DFT results

Within r2SCAN+SOC, Pt2In3 (P-3m1) is found to have a volume of 20.1 Å³/atom.

Within PBEsol, Ga5 In1 P2 Sb4 (P3m1) (at p = 1 GPa) is found to have a volume of 26.1 Å³/atom.

Ti5Nb4Al (P4/mmm) was studied in HSE06 (remark: doubtful: it relaxed to a cell whose proportions differ from the given one's by over 8%), where its volume equals 17.3 Å³/atom.

Al1 O4 Ta1 (P2₁/c) was studied in r2SCAN, where its volume equals 10.1 Å³/atom. When Al1 O4 Ta1 (C2/m) is measured, the volume is 11.73 Å³/atom (diffraction).

Ag3 Au8 (C2/m) was studied in AM05, where its volume equals 17.1 Å³/atom.

Within OFR2, C1 In2 N1 Y6 (P4/mmm) is found to have a volume of 22.5 Å³/atom.

Within PBEsol, Ga1 In5 P3 Sb3 (P3m1) (uniaxially strained by +2.4% along [0001]) is found to have a volume of 29.2 Å³/atom.

AgCu2In5 (Cm) (-2.4% biaxial strain in the (001) plane) was studied in PET-OMAD-S (machine-learned potential), where its volume equals 19.9 Å³/atom.

Within PET-MAD-S 1.6 (machine-learned potential), Nb1 O6 Si2 (P3̄1m) (uniaxially strained by +1.5% along [0001]) is found to have a volume of 9.1 Å³/atom.

Within PBEsol, Ag1 Ga1 O1 S1 (P1) (P1 ordering, 60% unlike pairs) (remark: doubtful: a label or description may not fit the structure that was computed) is found to have a volume of 16.7 Å³/atom.

As4 La8 P1 Sb3 (I4/mmm) (uniaxially strained by +4.5% along [001]) was studied in r2SCAN, where its volume equals 32.6 Å³/atom.

Within MACE-MPA-0 (machine-learned potential), Ba4YSbS8 (Cmmm) is found to have a volume of 30.0 Å³/atom.

BaAg2SiS3Se (Cmm2) was studied in MACE-MPA-0 (machine-learned potential), where its volume equals 24.3 Å³/atom.

Within rVV10, C₃₈H₅₂N₂Se₂ (P1̄) is found to have a volume of 8.6 Å³/atom.

Within r2SCAN, As1 B1 In1 P1 (R3m) is found to have a volume of 18.6 Å³/atom.

Cd5 Sn3 (P4/mmm) was studied in r2SCAN, where its volume equals 24.1 Å³/atom.